Calculations on CaF8In2 [P21/c] with HSE yield a theoretical band gap of 6.52 eV.
Calculations on Li3S8Sc5 [R-3m] with r²SCAN yield a resistivity at 300 K of a square wire 8 nm wide in r2SCAN, with any correction for spin-orbit coupling of 60.6 μΩ cm, a Drude lifetime of the electrons at 300 K in r2SCAN, with any correction for spin-orbit coupling of 15.1 fs, a phonon-limited resistivity at 77 K by Ziman's formula in r2SCAN, with any correction for spin-orbit coupling of 2.94 μΩ cm, a plasma energy in r2SCAN, with any correction for spin-orbit coupling of 3.35 eV, a rise of the phonon-limited resistivity with temperature at 300 K of 0.392 % per K and a ratio of the highest to the lowest resistivity by direction in r2SCAN, with any correction for spin-orbit coupling of 1.08.
Calculations on MnZn5Zr6 [Immm] with r²SCAN yield a ratio of the second-greatest to the greatest of the three principal plasma energies of 1, a share of sunlight that a flat surface absorbs of 44 %, a transmittance of daylight through a film 200 nm thick of 0.00 %, a plasmonic quality −ε1/ε2 at 555 nm of 0.00, a reflectance at 555 nm of 55 % and a contrast of the reflectance between polarisations at 555 nm of 0 points.
Calculations on GeO4Ti [P-421m] with HSE yield a volume of 9.8 Å³/atom.
Experiment gives Bi2GeO5 (Pnma) a volume of 13.78 Å³/atom (diffraction). Calculations on Bi2GeO5 [Pnma] with r²SCAN+rVV10 yield a volume of 13.9 Å³/atom.
Calculations on Ba2HfSnO6 [Fm-3m] with r²SCAN yield an energy of formation of -3.08 eV/atom.
With HSE, we obtain for MgHg3S4 [P-43m] a theoretical band gap of 1.37 eV.
Calculations on the (331) surface of Li2CuIn [F-43m] with r²SCAN yield a surface energy of 0.85 J/m2.
Calculations on CrFeMgO4 [P4122] (temperature: 300) with Boltzmann equation in r²SCAN+U (remark: without scattering by spins) yield a mean lattice thermal conductivity in r2SCAN+U at 300 K of 34.15 W/(m K), a lattice thermal conductivity in its worst direction at 300 K by the Boltzmann equation in r2SCAN+U of 33.50 W/(m K) and a ratio of the best direction's lattice thermal conductivity to the worst's at 300 K by the Boltzmann equation in r2SCAN+U of 1.06.
Measurements on MgZn3O4 (alloy, P63mc) find a band gap of 3.83 eV (film, optical absorption). Calculations on MgZn3O4 [R3m] with HSE yield a theoretical band gap of 2.81 eV.
With r²SCAN+rVV10, at 300 K with vibrations, we obtain for Mg2ZnS3 [Cmc21] a volume at 300 K with vibrations by r2SCAN of 21.60 Å³ per atom.
Calculations on Cu2Se3SiTeZn [Cm] with strained cells' stresses (r²SCAN+rVV10) yield a longitudinal modulus, as AMSET was given it of 110 GPa.
Calculations on Ag2GeS3 [Cmc21] with full matrix elements in PBEsol, on HSE06's bands yield an electron mobility from full matrix elements of 410 cm²/(V s) and a hole mobility from full matrix elements of 24 cm²/(V s).
With r²SCAN+rVV10, we obtain for the (1 0 0) surface of SSb2Se2 [Pnma] a surface energy of 0.23 J/m2.
Calculations on CuHf4Si3 [Pmm2] with r²SCAN yield a density of 10.51 g/cm³, an energy above competing phases of 45 meV/atom, a cohesive energy of 6.14 eV/atom and a states at Fermi level of 0.48 per eV per atom.
With r²SCAN, we obtain for pyrochlore gadolinium zirconate (gap: HSE06, wavelength: 589, thickness: 500) a theoretical Kane energy of the transition across the least direct gap of 0.05 eV.